formula & symmetry & system & observed & theory & remark & electron affinity [eV] \\
\hline
LaOBr & - & slab cut parallel to the (101) plane, about 14 Å thick, with yttrium in place of the outermost lanthanum & - & r2SCAN & - & 1.07 \\
Ca2PbBr6 & C2/m & sheet, 1 layer & - & HISS+SOC & - & 3.82 \\
Po3Bi2 & R-3m & sheet, 3 layers & - & TASK & - & 4.08 \\
Cs$_2$OsO$_2$F$_4$ (010) surface & C2/m & 9.5 Å thick layer & - & r2SCAN & - & 4.18 \\
AlB5N6 & C2 & (100) surface, 11.9 Å film & - & r2SCAN & doubtful: the cell isn't fully relaxed & 4.40 \\
MoTe2 & P-6m2 & sheet, 4 layers & MoTe2 (P63/mmc): electron affinity 4.14 eV (film, 5.6 nm, UPS valence edge combined with the Tauc gap) & rVV10 & - & 4.06 \\
ordered In$_{0.5}$Al$_{0.5}$N (010) surface & Pna2$_1$ & 10.0 Å thick layer & - & r2SCAN & - & 4.04 \\
Ca2N2I & C2/c & (010) surface, 8.1 Å film & - & HSEsol & doubtful: this k-mesh is coarse for a metal & 2.00 \\
InGa$_4$AsSb$_4$ (010) surface & Cm & 4.3 Å thick layer & - & HSE06 & - & 3.63 \\
Y2O2BrI & P4mm & sheet, 1 layer & - & rVV10 & doubtful & 2.97 \\
LiZnCl$_3$ & C2/m & freestanding sheet, 2-layer & - & HSE06+D3 & - & 2.76 \\
CuS$_2$C$_2$O$_6$F$_6$ & P-1 & freestanding sheet, 2-layer & - & HSE06+D3(BJ) & - & 4.65 \\